Calculated properties

Calculations on a (0001) slab of Y2O3 (yttria) (R-3c, rhombohedral) (10.1 Å film) with HSE06 yield a computed energy gap of 3.37 eV. In experiments on bulk Y2O3 (Ia-3), the band gap is 5.7 eV.
Calculations on KBiS2 (potassium bismuth sulfide) (P4/mmm, tetragonal) with HSE03 (remark: doubtful: the step to a band edge, which was taken from another method's bands, may not hold here) yield a computed energy gap of 0.51 eV. Measurements on KBiS2 (R-3m) find a band gap of 1.55 eV (powder, diffuse reflectance).
Calculations on the (100) surface of PdNiGeSi (Pmn21) (6.7 Å film) with PBE yield an E_vac − E_F of 4.47 eV.
With PBE, we obtain for a substitutional Fe impurity at the Ga site in cubic gallium(III) phosphide (1 in 16) a unit-cell parameter a of 5.494 Å and an atomic volume change ΔΩ/Ω_0 of -0.419 %.
With PBE, we obtain for the (10-10) surface of FeSi (P63/mmc) (7.2 Å film) a surface energy per unit area of 1.60 J m⁻².
Calculations on a substitutional O impurity at the N site (3-fold site) in V2SiN2S2 (P-6m2, hexagonal) (under -2.4% of biaxial strain in the (0001) plane (on the ordered crystal's own axes), 1 in 8) with r2SCAN0 (remark: doubtful: the step to a band edge, which was taken from another method's bands, may not hold here) yield a computed energy gap between occupied and unoccupied states of 0.000 eV.
Calculations on IrNiSi2 (Pmc2_1, orthorhombic) with PBE yield a volume of 13.4 Å³ per atom.
Calculations on SiGe (Iba2) with GFN1-xTB (tight binding) yield a D(E) averaged from about 0.4 eV below to about 0.4 eV above E_F of 0.153 states/eV per atom and a mixing energy relative to Si and Ge in the Ia-3 structure of -70.14 meV per atom.
With PBE, we obtain for a sheet of Sn3GeS4Se4 an enthalpy of formation of -0.28 eV/atom.
With PBE0@PBE, we obtain for the (100) surface of Ga2Al3As5 (Imm2) (6.1 Å film) a computed energy gap of 1.54 eV.
Calculations on a substitutional In impurity at the Si site (site 1 of 3) in 6H-silicon carbide (P6_3mc, hexagonal) (1 in 24) with SCAN yield a computed largest energy gap near the Fermi level of 1.800 eV and a computed energy gap between occupied and unoccupied states of 0.000 eV. As measured, undoped SiC (6H, P63mc) has a band gap of 3.0 eV (300 K).
Calculations on the (11-20) surface of CoCu (P-6m2) (8.7 Å film) with PBE yield a mean NN distance of 2.405 Å, a film thickness t from the outermost nuclear positions of 7.486 Å and a smallest interatomic separation of 2.310 Å.
With PBEsol, we obtain for a neutral missing N atom (next to 1 Hf and 5 Ti) in HfTi4N5 (C2/m, monoclinic) (30-atom cell, from the pure elements) an E_f of 3.03 eV.
Calculations on Pt2Sn3 (P6_3/mmc, hexagonal) with PBEsol yield a unit-cell parameter a of 4.354 Å, a lattice constant c of 13.01 Å, a ρ_calc of 11.61 g/cc, a mean NN distance of 2.722 Å and a smallest interatomic separation of 2.685 Å. In the lab, it shows a = 4.335, c = 12.961 Å (D5_b).
Calculations on In2SeS(100) surface (Pmn2_1, orthorhombic) (8.1 Å film) with HSE06@PBE yield an E_vac − E_CBM of 4.25 eV.
With r²SCAN, we obtain for the (100) surface of SrHBr (P4/nmm) (8.4 Å film) a surface energy per unit area of 0.49 J m⁻².